- LiSc₂Pt intermetallic (space group Fm3̄m, No. 225): r2SCAN V/N 18 A^3/atom
- C1 N1 Zr2 (space group R3̄m, No. 166): PBE V/N 13 A^3/atom
- anyuiite (AuPb₂): PBE V/N 27 A^3/atom; vs expt.: volume = 25.13 Å³/atom (diffraction)
- ordered Mg₀.₂Zn₀.₈O (space group I4/mmm, No. 139): r2SCAN V/N 10 A^3/atom
- rock-salt TaC (space group Fm3̄m, No. 225): AM05 V/N 11 A^3/atom; vs expt.: volume = 11.04 Å³/atom (diffraction)
- hafnium zirconium titanium oxide HfZrTi₂O₈ (space group Imm2, No. 44): PBEsol V/N 11 A^3/atom
- WMoTe4 (space group Pmn21): PBE+D3(BJ) V/N 24 A^3/atom
- Bi1 O4 S2 Y3 (space group Amm2, No. 38): PBEsol V/N 17 A^3/atom
- titanium tantalum oxide TiTaO₄ (space group Pmn2₁, No. 31): PBEsol V/N 11 A^3/atom
- Al1 As1 In1 P1 (space group P3m1, No. 156): PBE V/N 25 A^3/atom
- yttrium scandium indium nitride Y₄ScInN₆ (space group Cm, No. 8): PET-OMAD-S+D3(BJ) (machine-learned potential) V/N 13 A^3/atom
- Mo4 S5 Se1 Te2 (space group Pm, No. 6): LDA V/N 19 A^3/atom
- O4 Si1 Ti1 (space group C2/m, No. 12): PBEsol V/N 10 A^3/atom
- Na6MnCl8 (space group Fm-3m): PET-OMat-S (machine-learned potential) V/N 24 A^3/atom; vs expt.: volume = 23.59 Å³/atom (diffraction)
- ordered Cd₀.₇₅Hg₀.₂₅Te (space group Cm, No. 8): Stillinger-Weber (force field) V/N 34 A^3/atom
- Hf1 Mg2 O10 Ti2 Zr1 (space group Cm, No. 8): MACE-MPA-0+D3(BJ) (machine-learned potential) V/N 13 A^3/atom